First-principles data

As measured, NdTaO4 (C2/c) has a volume of 13.12 Å³/atom (diffraction). NdTaO$_4$ (neodymium orthotantalate) (Cmc2$_1$) was studied in r2SCAN, where its volume equals 13.4 Å³/atom. KTaN2 (I-42d) was studied in a calculation of effective masses (r2SCAN on HSE06's structure, without spin-orbit coupling), where its mean hole mass equals 1.10 mₑ, its hole mass in the lightest direction equals 0.94 mₑ, its hole mass in the heaviest direction equals 1.66 mₑ, its density-of-states mass of the holes equals 1.94 mₑ, its holes' distance to the next band at their edge equals 0.00 eV and its holes' least distance to the next band, among the states near their edge equals 0.00 eV. Within r2SCAN, Na8Ga26N25 (P3m1) is found to have a net magnetic moment of 0.00 μB/atom. Within optB86b-vdW, TlSn$_2$Se$_2$Cl (Pmn2$_1$) is found to have a density of 6.17 g/cm³ and an energy above competing phases of 23 meV/atom. Within HSE06, AgLaTe$_2$ (P-42$_1$m) is found to have a calculated band gap of 1.66 eV. Na2O2 (P-62m) was studied in r2SCAN, where its electronic permittivity equals 2.36, its lowest optical vibration at Γ equals 163 cm⁻¹, its highest vibration at Γ, with the longitudinal shift equals 861 cm⁻¹ and its mean frequency of the polar vibrations equals 250 cm⁻¹. Cs$_2$PdP$_2$ (Cmcm) was studied in r2SCAN, of the electrons alone, at long wavelengths, where its birefringence equals 0.781 and its refractive index equals 2.584. Tl$_4$V$_2$O$_7$ (thallium pyrovanadate) (P-3m1) was studied in r2SCAN, where its hole mass in the heaviest direction equals 1.33 mₑ, its holes' distance to the next band at their edge equals 0.85 eV, its electrons' least distance to the next band, among the states near their edge equals 0.00 eV, its holes' least distance to the next band, among the states near their edge equals 0.76 eV, its distance from the electrons' edge to the other spin's equals 0.00 eV and its distance from the holes' edge to the other spin's equals 0.00 eV. Within HSE06, Mg$_7$H$_{12}$F$_2$ (P2/m) is found to have an electronic permittivity of 3.31, a lowest optical vibration at Γ of 87 cm⁻¹ and a highest vibration at Γ, with the longitudinal shift of 1506 cm⁻¹. AgFeSe$_2$ (Pmc2$_1$) was studied in r2SCAN, where its hole mass in the heaviest direction equals 1.61 mₑ, its holes' distance to the next band at their edge equals 0.57 eV, its electrons' least distance to the next band, among the states near their edge equals 0.00 eV and its holes' least distance to the next band, among the states near their edge equals 0.34 eV. Within PBEsol, NaLaO$_2$ (sodium lanthanum oxide) (Fd-3m) is found to have a share of the other modes' expansion at 300 K that stiffening modes cancel, by PBEsol of 2 %. When Mg2SiO4 (olivine, Pnma) is measured, the density is 3.22 g/cm³. Within r2SCAN, Mg$_2$SiO$_4$ (dimagnesium silicate) (P-3m1) is found to have a density of 3.20 g/cm³, an energy above competing phases of 66 meV/atom and a cohesive energy of 5.79 eV/atom.